Calculated properties

compound & space group & case & theory & remark & calculated band gap [eV] & experiment \\
\hline
CrIr$_{5}$ & P4/mmm, No. 123 & - & HSE06 & - & 0.0 & - \\
Hf$_{3}$Fe$_{2}$Cu & P4/mmm, No. 123 & - & HSE06 & - & 0.0 & - \\
C40 VSi$_{2}$(11-20) & P6$_{2}$22, No. 180 & 5.3 Å thin film & PBEsol & - & 0.0 & bulk VSi2 (P6222): band gap = 0 eV (a metal, no gap) \\
TaMo$_{6}$(0001) & R-3m, No. 166 & 12.7 Å thin film & BEEF-vdW & - & 0.0 & - \\
Y$_{4}$Zn$_{3}$Sn(10-10) & R-3m, No. 166 & 4.4 Å thin film & WC & - & 0.0 & - \\
YB$_{2}$C(010) & Pbam, No. 55 & 3.4 Å thin film & HSE06 & - & 0.0 & - \\
Ta$_{5}$Rh & P4/mmm, No. 123 & - & HSE06 & - & 0.0 & - \\
Zr$_{3}$CAs & Cmcm, No. 63 & - & HSE06 & - & 0.0 & - \\
TaRuCu$_{2}$Pt$_{2}$ & Imm2, No. 44 & - & HSE03 & - & 0.0 & - \\
Mg2TiAu3 & P4/mmm & (101) surface, 6.0 Å film & TM & - & 0.0 & - \\
ScHfTi2Sb2 & I4mm & (100) surface, 7.9 Å film & HSE06 & - & 0.0 & - \\
CuInSnTe$_{4}$ & I-4, No. 82 & - & PBEsol & - & 0.2 & - \\
Ir4Co & - & (0001) film, about 11 Å thick ({111} on the underlying cubic axes), with Pt for the outermost Ir & HSE06 & - & 0.0 & - \\
ordered In$_{0.5}$Ga$_{0.25}$Al$_{0.25}$Te(100) & I-42m, No. 121 & 12.4 Å thin film & HSE06 & - & 0.6 & - \\
WMoGe4 & Cmmm & - & r2SCAN & - & 0.0 & - \\
RhCo(110) & I4$_{1}$/amd, No. 141 & 10.2 Å thin film & HSE06 & - & 0.0 & - \\
ordered W$_{0.5}$Mo$_{0.5}$S$_{0.5}$Se$_{1.5}$ & Pmc2$_{1}$, No. 26 & sheet, 2 layers thick & LDA & - & 1.2 & - \\
VPdS$_{2}$(11-20) & P-6m2, No. 187 & 4.6 Å thin film & HSE06 & - & 0.0 & - \\
CaBiO$_{2}$Cl(010) & P2$_{1}$/m, No. 11 & 4.1 Å thin film & r2SCAN+D4+SOC & - & 3.4 & - \\
ScAgZn$_{2}$(110) & F-43m, No. 216 & 9.0 Å thin film & HSE03 & - & 0.0 & - \\
MnFe$_{4}$Ni(010) & Amm2, No. 38 & 7.1 Å thin film & HSE06 & - & 0.0 & - \\
Al$_{2}$AsN & Cm, No. 8 & - & HSE06 & - & 2.3 & - \\
CaPdIn$_{2}$(001) & Cmcm, No. 63 & 15.5 Å thin film & HSE06 & - & 0.0 & - \\
TiSiC$_{2}$(100) & P-4m2, No. 115 & 11.1 Å thin film & MS-PBEl & - & 0.5 & - \\
NbPtGe(010) & P2$_{1}$/m, No. 11 & 3.9 Å thin film & HSE03 & - & 0.0 & bulk NbPtGe (Pnma): band gap = 0 eV (metallic, no gap) \\
TiSn$_{3}$S$_{3}$Se$_{5}$ & Pm, No. 6 & - & HSE06+D3 & - & 0.9 & - \\
La$_{3}$AgAl$_{3}$Ge$_{2}$(10-10) & P-62m, No. 189 & 12.6 Å thin film & HSE03 & - & 0.0 & - \\
ordered MgGe$_{0.5}$Si$_{0.5}$N$_{2}$(110) & Pmn2$_{1}$, No. 31 & 8.4 Å thin film & LDA (VWN) & - & 1.9 & - \\
Ti3Rh4Au & R-3m & - & HSE06 & - & 0.0 & - \\
In3AlP2As2 & Fmm2 & - & r2SCANh & - & 1.6 & - \\
BeCd$_{3}$Te$_{4}$(100) & I-42m, No. 121 & 15.7 Å thin film & r2SCAN & - & 1.0 & - \\
CrPd$_{5}$Au$_{6}$(001) & Immm, No. 71 & 6.0 Å thin film & r2SCAN & not the ground state & 0.0 & - \\